Calculated properties

HfSnSe2Te2 (P-3m1), -2.4% uniaxial strain along [0001]
functional: HSE12s
density of states N(E) averaged over approximately EF ± 0.2 eV: 0.115 states/eV per atom

Pb2SSe (I41/amd), at 2 GPa
functional: LDA
V/N: 25 Å³ per atom

Pb2HgS2Se (P-3m1)
functional: r2SCAN
hole effective mass (harmonic mean over directions): 0.533 m_0

Nb3N (P-6m2), on the lattice of Re3N
functional: HSE06
density of states N(E) averaged over approximately EF ± 0.2 eV: 0.584 states/eV per atom
mean Fermi velocity ⟨vF⟩: 4.717 10⁵ m/s

Lu3ScS4F4 (I4mm)
functional: HSE06
V/N: 15 Å³ per atom

Rb2CdF2Cl2 (I4/mmm), at 6 GPa
functional: vdW-DF3-opt2
minimum optical phonon frequency ω_min at the Γ point (imaginary modes negative): 61.16 cm^-1

cubic CdF2
functional: optB88-vdW
formation enthalpy: -2.4 eV per atom
expt.: formation enthalpy = -700 kJ/mol (298 K, thermochemical tables)

chromium gallium niobium oxide (CrGaNb2O8) (C2/m)
functional: HSE06
max. Γ phonon freq. (computed cell): 936.3 cm^-1
largest atomic spin magnetic moment: 2.586 Bohr magnetons

TiAlCo4 (F-43m)
functional: r2SCAN
remark: doubtful
V/N: 12 Å³ per atom

C54 TiSi2 (Fddd), -1.2% uniaxial strain along [100]
functional: HSEsol
remark: without LO-TO splitting
highest Γ-point phonon frequency: 457 cm^-1

Ag2In2S3Se (C2)
functional: r2SCAN
minimum optical phonon frequency ω_min at the Γ point (imaginary modes negative): 26.16 cm^-1

SrTiP2O8 (C2/m), on the lattice of SrHfP2O8
functional: HSE06+BSE
ground-state direct-exciton binding energy: 1.191 eV
lowest dipole-allowed exciton energy: 3.253 eV
index of refraction n at a wavelength of 589 nm accounting for electron-hole attraction: 1.972